formula; symmetry; system; expt.; method; remark; result
LaO2; Fm-3m; under an applied pressure of 4 GPa; -; PBEsol+U; -; "density of states within about 0.2 eV of the Fermi energy 1.696 states/eV per atom; mean carrier speed at the Fermi energy 1.838 10⁵ m/s"
Pd2CoSi6; Immm; under an applied pressure of 2.5 GPa; -; GGA-PBEsol; -; density of states within about 0.2 eV of the Fermi energy 0.190 states/eV per atom
RuIrCl6; -; 2D slab, uniaxial Δa/a0 = +2%, with a the shortest lattice vector; -; GGA-PBEsol; -; "density of states within about 0.2 eV of the Fermi energy 0.872 states/eV per atom; spin polarization near the Fermi level -91.85 %; maximum spin magnetic moment on a single atom 0.637 μ_B; strain energy per atom 0.751 meV/atom; uniaxial stress as force per unit width (positive for tension) 0.531 N/m"
NiTiSi4; R-3m; -; -; GGA-PBEsol; -; density of states within about 0.2 eV of the Fermi energy 0.344 states/eV per atom
PdIrTi2Si4; Pm; -; -; r²SCAN; -; density of states within about 0.2 eV of the Fermi energy 0.486 states/eV per atom
AlCu3; P4/mmm; -; -; GGA-PBEsol; -; "density of states within about 0.2 eV of the Fermi energy 0.299 states/eV per atom; mean carrier speed at the Fermi energy 10.18 10⁵ m/s"
cubic MoC; Fm-3m; under an applied pressure of 3 GPa; -; revTPSS; -; "density of states within about 0.2 eV of the Fermi energy 0.621 states/eV per atom; mean carrier speed at the Fermi energy 5.874 10⁵ m/s"
SnMn3; P63/mmc; spin polarisation off; -; GGA-PBEsol; -; "density of states within about 0.2 eV of the Fermi energy 2.444 states/eV per atom; energy relative to the FM-initialized state 208.3 meV per Mn atom"
In3Ga2N3As2; Imm2; -; -; GGA-PBEsol; -; density of states within about 0.2 eV of the Fermi energy 0.115 states/eV per atom
MoNbS4; -; 2D slab; -; r²SCAN; -; density of states within about 0.2 eV of the Fermi energy 0.430 states/eV per atom
B20 MnSi; -; +2% uniaxial strain parallel to [110]; unstrained MnSi (cubic B20, P213): ordered moment = 0.4 μB (for Mn, 0 K); AM05; -; "density of states within about 0.2 eV of the Fermi energy 0.746 states/eV per atom; spin polarization near the Fermi level -35.49 %; maximum spin magnetic moment on a single atom 0.945 μ_B"
Ni2CoSi6; P-3m1; -; -; GGA-PBEsol; -; density of states within about 0.2 eV of the Fermi energy 0.177 states/eV per atom
Mo2WTa3; Amm2; -; -; r²SCAN; -; density of states within about 0.2 eV of the Fermi energy 0.678 states/eV per atom
Hg5ZnP2BiAs; Amm2; -; -; LDA (VWN); doubtful; density of states within about 0.2 eV of the Fermi energy 0.176 states/eV per atom
SnPtSe4; P-3m1; -; -; rVV10; -; density of states within about 0.2 eV of the Fermi energy 0.187 states/eV per atom
TaVN2; P4/mmm; on the lattice of TaNbN2; -; LDA; doubtful; density of states within about 0.2 eV of the Fermi energy 0.811 states/eV per atom
NiFe3C4; Cm; in the Fe3NiB4 lattice; -; GGA-PBE; -; density of states within about 0.2 eV of the Fermi energy 0.483 states/eV per atom
2H-Au; -; (11-20)-plane biaxial strain: +0.5%; -; PBEsol+D3; doubtful; density of states within about 0.2 eV of the Fermi energy 0.315 states/eV per atom
Ni2CoPtB2; Fmm2; in the MnCoNi2B2 lattice; -; GGA-PBEsol; -; "density of states within about 0.2 eV of the Fermi energy 0.592 states/eV per atom; spin polarization near the Fermi level 2.95 %; maximum spin magnetic moment on a single atom 0.632 μ_B"
TaWO4; I-4m2; at 12 GPa, initial structure F222; -; GGA-PBE; -; density of states within about 0.2 eV of the Fermi energy 0.206 states/eV per atom
CoRuMo4; R-3m; -; -; GGA-PBE; -; density of states within about 0.2 eV of the Fermi energy 1.404 states/eV per atom
HfTi2CN2; P3m1; on the lattice of HfZr2CN2; -; GGA-PBE; -; density of states within about 0.2 eV of the Fermi energy 0.442 states/eV per atom
PbPdAu2O4; I-4m2; -; -; LDA; -; density of states within about 0.2 eV of the Fermi energy 0.362 states/eV per atom
NiZrGe2; Pmn21; (001)-plane biaxial strain: +1.5%; -; GGA-PBE; -; "density of states within about 0.2 eV of the Fermi energy 0.429 states/eV per atom; strain energy per atom 4.149 meV/atom; mean biaxial stress (tension positive) 2.853 GPa"
ZrCl3; P63/mcm; (10-10)-plane biaxial strain: -1.2%; -; rev-vdW-DF2; doubtful: the average over energy may be far from the value at the Fermi level itself, and can even change the other way; density of states within about 0.2 eV of the Fermi energy 0.377 states/eV per atom
VMgO3; Pm-3m; -; -; r²SCAN; -; density of states within about 0.2 eV of the Fermi energy 0.310 states/eV per atom
CuO; P42/mnm; -; -; r2SCAN+D3(BJ)-ATM; -; density of states within about 0.2 eV of the Fermi energy 0.979 states/eV per atom
Ag5Ge2; R-3m; (10-10)-plane biaxial strain: +0.5%; -; RPBE; -; density of states within about 0.2 eV of the Fermi energy 0.314 states/eV per atom
NbOSe; -; 2D slab; -; r²SCAN; -; density of states within about 0.2 eV of the Fermi energy 1.176 states/eV per atom
CsCl-type FeTi; -; -; -; GGA-PBEsol; doubtful; density of states within about 0.2 eV of the Fermi energy 0.297 states/eV per atom
Re2SeTe3; P3m1; -; -; GGA-PBE; -; "density of states within about 0.2 eV of the Fermi energy 0.982 states/eV per atom; spin polarization near the Fermi level 6.45 %; maximum spin magnetic moment on a single atom 0.547 μ_B"
AgPd2Ti; Fm-3m; -; -; MS2; -; "density of states within about 0.2 eV of the Fermi energy 0.865 states/eV per atom; mean carrier speed at the Fermi energy 3.960 10⁵ m/s"